DFT results

At the PBEsol level, CoPd (R-3m) (-1.5% uniaxial strain along [0001]) shows a lattice constant a of 2.652 Å, a lattice constant c of 12.52 Å, a density of 10.80 g/cm³, a mean distance to the nearest neighbour of 2.588 Å, a shortest distance from Pd to its first shell of neighbours of 2.588 Å and a longest distance from Pd to its first shell of neighbours of 2.652 Å.
According to LDA, trigonal Cr5Se8 (P-3m1) (at 2 GPa) has a magnetic moment of 1.03 μB per atom.
At the PBE+D3(BJ) level, monoclinic CrVS4 (P2/m) (+2% biaxial strain in the (001) plane, other dimensions held) shows a density of states within about 0.2 eV of the Fermi level of 0.616 states/eV per atom, a spin polarisation near the Fermi level of -6.53 %, a largest spin moment on one atom of 2.102 μB, an energy relative to the unstrained cell of 6.377 meV/atom and a mean in-plane stress, positive in tension of 3.086 GPa.
According to PBE+D3(BJ), trigonal ordered AlSe0.75S0.25 (P3m1) (-0.5% uniaxial strain along [11-20]) has an energy relative to the unstrained cell of 0.182 meV/atom and a uniaxial stress, positive in tension of -0.450 GPa.
According to LDA, α-gallium(III) oxide (R-3c) has a hole mass (harmonic mean over directions) of 1.367 m_e.
According to PET-MAD-S 1.6 (machine-learned potential), Heusler LiPd2Ga (remark: without LO-TO splitting) has a highest zone-center phonon of 405 cm⁻¹.
According to HSE06, rhombohedral Sn2WSiO8 (R3m) has a calculated smallest direct gap of 3.426 eV.
At the LDA+U level, tetragonal Pb3SnTi2O9 (P4mm) shows a calculated smallest direct gap of 2.167 eV.
According to PBEsol, tetragonal PbAl2Te4 (I422) has an elastic constant C33 of 80.83 GPa, an elastic constant C44 of 20.21 GPa, a Poisson's ratio (Hill average) of 0.286, a longitudinal speed of sound in a polycrystal of 3.017 km/s, a transverse speed of sound in a polycrystal of 1.652 km/s and an elastic Debye temperature of 174.8 K.
At the HSE06 level, rhombohedral ordered Ge1.5Si1.5N4 (R3) shows a calculated band gap of 4.26 eV.
According to PBE+D3(BJ), trigonal Hf2ZrS5Se (P3m1) has a calculated smallest direct gap of 1.011 eV.
According to PET-OMat-S (machine-learned potential), trigonal CdZn2S2Te (P3m1) has a bulk modulus of 50 GPa.
At the PBE+D3(BJ) level, tetragonal LaAlS3 (I-4m2) shows a lowest optical phonon at the zone centre (negative if imaginary) of 15.64 cm⁻¹.
At the PBE level, tetragonal yttrium niobate (YNbO4) (P-4m2) (remark: doubtful) shows an electron effective mass of 0.65 electron masses.
At the PBE level, IrPt2NiGe2 (P-4m2) shows a density of 14.56 g/cm³, a mean distance to the nearest neighbour of 2.441 Å, a lattice constant a of 3.750 Å, a lattice constant c of 6.375 Å and a mean distance from the Pt site to its 13 nearest neighbours of 2.925 Å.
According to PET-MAD-S 1.6+D3(BJ) (machine-learned potential), monoclinic ordered Hg0.75Zn0.25S0.75Se0.25 (Pm) has a shear modulus (Hill average) of 16.01 GPa, a Young's modulus (Hill average) of 44.02 GPa, a Poisson's ratio (Hill average) of 0.375, a longitudinal speed of sound in a polycrystal of 3.365 km/s, a transverse speed of sound in a polycrystal of 1.507 km/s and an elastic Debye temperature of 173.6 K.
According to r2SCAN, wurtzite GaAs (P63mc) has a shear modulus (Hill average) of 46.63 GPa, a Young's modulus (Hill average) of 115.0 GPa, an energy relative to the zinc blende structure of 12.26 meV/atom, a Poisson's ratio (Hill average) of 0.233 and a Vickers hardness (empirical estimate) of 7.042 GPa. Experimentally, GaAs (F-43m) has a shear modulus of 46.6 GPa, a Young's modulus of 116 GPa, a Poisson's ratio of 0.23 and a Knoop hardness of 750 kgf/mm² (50 g load).
At the rev-vdW-DF2 level, trigonal Pb2MgS2Se (P-3m1) (+3% biaxial strain in the (0001) plane, other dimensions held) (remark: doubtful) shows a lowest optical phonon at the zone centre (negative if imaginary) of -253.4 cm⁻¹.
According to HSE06, hexagonal WSSe (P-6m2) (P-6m2 order with 5% unlike pairs) (remark: doubtful: it includes the strain energy of another functional's geometry) has an energy relative to the P-6m2 order with 30% unlike pairs of -1.606 meV/atom.
According to PBEsol, monoclinic ScCu3In2O6 (C2/m) (+1.5% uniaxial strain along [010]) has a longest distance from O to its first shell of neighbours of 1.826 Å and a mean transverse strain of -0.376 %.
According to PBE, tetragonal niobium arsenide (NbAs) (I4_1md) has a volume of 17.7 Å³ per atom. Measurements on it find a volume of 17.39 Å³/atom (diffraction).
According to PBE+D3(BJ), cubic AuAg2In (Fm-3m) (at 6 GPa) has a density of states within about 0.2 eV of the Fermi level of 0.263 states/eV per atom and a mean Fermi velocity of 13.46 10⁵ m/s.
At the PBEsol level, InGa2N3 (I-4m2) (+2% uniaxial strain along [001]) shows an electron effective mass of 0.08 electron masses.
At the PBEsol level, tetragonal Ni2CuAl3 (P4mm) shows a volume of 12.4 Å³ per atom.